1. Ba3CaMn4O12 in R32: PBE+U cell volume per atom 12.3 Å³ per atom
2. cubic aluminium antimonide in F-43m: LDA cell volume per atom 28.5 Å³ per atom [experimental value: volume = 28.86 Å³/atom (diffraction)]